When h-BN (P6_3/mmc, hexagonal) (biaxially strained by +2% in the (0001) plane, cell otherwise fixed) is calculated with BLYP (remark: doubtful), the hole conductivity effective mass (directional harmonic mean) is 0.994 mₑ. When hcp Cd ((10-10) plane strained biaxially by -4.5%) is calculated with CHGNet 0.3.0 (machine-learned potential), the lowest optical phonon frequency at Γ (imaginary shown as negative) is 24.90 cm-1. When zinc blende CdS (F-43m, cubic) ((111) plane strained biaxially by +3%) is calculated with DFT (PBE), the electron effective mass is 0.11 mₑ. In the lab, unstrained CdS (P63mc) shows an electron mass of 0.21 m_e (average weighted mass). When Fe2Rh3In (P-3m1, trigonal) ((11-20) plane strained biaxially by +0.5%) is calculated with DFT (PBEsol), the mean atomic volume is 14.2 Å³/atom. We ran r2SCAN meta-GGA on FeNi (R-3m, rhombohedral) and found that its total magnetic moment per atom is 1.71 μB per atom. When Fe0.5Ni0.5 (alloy, Fm-3m) is measured, the saturation moment per atom is 1.69 μB (experimental value quoted from Swartzendruber et al.). We ran DFT (PBEsol) on vacancy-ordered double perovskite Rb2HfCl6 (Fm-3m) (on the lattice of Rb2TiCl6) and found that its calculated E_g^dir is 3.885 eV. We ran DFT (PBEsol) on Ba2Ag2CS (P-6m2, hexagonal) and found that its mean atomic volume is 23.0 Å³/atom. We ran AM05 on Ag2AuSn (Fm-3m, cubic) and found that its mean atomic volume is 18.4 Å³/atom. We ran DFT (PBE) on Cd2ZnTe3 (Cm, monoclinic) (remark: without LO-TO splitting) and found that its highest optical phonon frequency at Γ is 163 cm-1. When SnGeS2 (P4/mmm) is calculated with PET-MAD-S 1.6 (machine-learned potential), the VRH shear modulus G is 30.26 GPa, the VRH Young's modulus is 76.89 GPa, the single-crystal elastic constant C11 is 94.60 GPa, the single-crystal elastic constant C12 is 57.87 GPa, the single-crystal elastic constant C13 is 15.00 GPa and the single-crystal elastic constant C33 is 137.9 GPa. When SnPbSi (P3m1, trigonal) is calculated with PET-OMAD-S (machine-learned potential), the formation enthalpy is 0.27 eV atom⁻¹. When CoPd (P-6m2) is calculated with DFT (PBEsol), the mean atomic volume is 12.8 Å³/atom. We ran PET-OMat-S (machine-learned potential) on FePt3Ni2 (P2/m) and found that its mean atomic volume is 13.2 Å³/atom. We ran SevenNet-0 (machine-learned potential) on KGaF4 (I4/mcm, tetragonal) and found that its formation enthalpy is -2.60 eV atom⁻¹. When zinc blende NbN is calculated with AM05, the electronic DOS in a window of about ±0.2 eV centered on the Fermi energy is 0.692 states/eV per atom, the average Fermi velocity is 3.719 10⁵ m/s and the E − E_WZ is 45.96 meV atom⁻¹. When HgZnSeTe (R3m, rhombohedral) is calculated with DFT (PBE), the lowest optical phonon frequency at Γ (imaginary shown as negative) is 29.62 cm-1. We ran DFT (PBE) on ZrRuN2 (R-3m, rhombohedral) ((0001) plane strained biaxially by +1%) (remark: without LO-TO splitting) and found that its highest optical phonon frequency at Γ is 557 cm-1. When Hf2SiN4 (Cc) is calculated with DFT (PBE), the formation enthalpy is -1.43 eV atom⁻¹. When ScTaO4 (P-4m2) (at 2.5 GPa) is calculated with GLLB-SC, the calculated bandgap is 4.85 eV. We ran DFT-LDA on AgAuSb (P4/nmm, tetragonal) and found that its formation enthalpy is 0.13 eV atom⁻¹. We ran MS2 on an atomically thin sheet of TiSe2 and found that its valence band maximum below the vacuum level is 6.30 eV. We ran HSE06@PBE on cubic perovskite LaGaO3 and found that its calculated E_g^dir is 5.273 eV. In the lab, LaGaO3 (Pnma) shows a band gap of 4.4 eV. When cubic BaTiO3 is calculated with PBE0, the calculated bandgap is 3.92 eV. In the lab, it shows a band gap of 3.41 eV (thermal gap from high-temperature equilibrium conductivity (above 600 C), conductivity minimum vs PO2). When Sc2GaN3 (P3m1, trigonal) (P3m1 atomic arrangement with 17% mixed pairs) is calculated with r2SCAN meta-GGA, the formation enthalpy is -1.46 eV atom⁻¹. We ran Stillinger-Weber (force field) on Cd8S3Te5 (P3m1) (+2% uniaxial strain along [0001], other dimensions held) and found that its strain energy is 3.296 meV atom⁻¹ and its stress along the uniaxial loading direction (positive for tension) is 1.721 GPa. We ran DFT-LDA on Ge2SiC (P3m1, trigonal) (at a pressure of 0.5 GPa) and found that its mean atomic volume is 15.4 Å³/atom. When TiAgCoAl (Pmmm, orthorhombic) (using the TiRhCoAl cell parameters) is calculated with LDA (VWN), the electronic DOS in a window of about ±0.2 eV centered on the Fermi energy is 0.902 states/eV per atom, the average Fermi velocity is 3.067 10⁵ m/s and the largest on-site spin moment is 0.000 μB. We ran r2SCAN meta-GGA on Ti3Sb (Pm-3n, cubic) (remark: doubtful: it includes the strain energy of another functional's geometry) and found that its formation enthalpy is -0.42 eV atom⁻¹. We ran DFT (PBE) on SiO2 (C2/c, monoclinic) ((010) plane strained biaxially by +1.6%) (remark: doubtful) and found that its hole conductivity effective mass (directional harmonic mean) is 2.359 mₑ. When Al7GaN8 (P3m1) is calculated with LAK, the hole conductivity effective mass (directional harmonic mean) is 0.810 mₑ. We ran DFT (PBE) on Ti4Co5Ni (P4/mmm, tetragonal) and found that its a-axis lattice constant is 3.003 Å, its cell length c is 14.11 Å, its theoretical density is 7.108 g cm⁻³ and its mean nearest-neighbour (NN) spacing is 2.529 Å. We ran HSE06 hybrid DFT on CdMgSn2O6 (R3, rhombohedral) ((11-20) plane strained biaxially by -1.2%) (remark: doubtful: it includes the strain energy of another functional's geometry) and found that its strain energy is -2.874 meV atom⁻¹.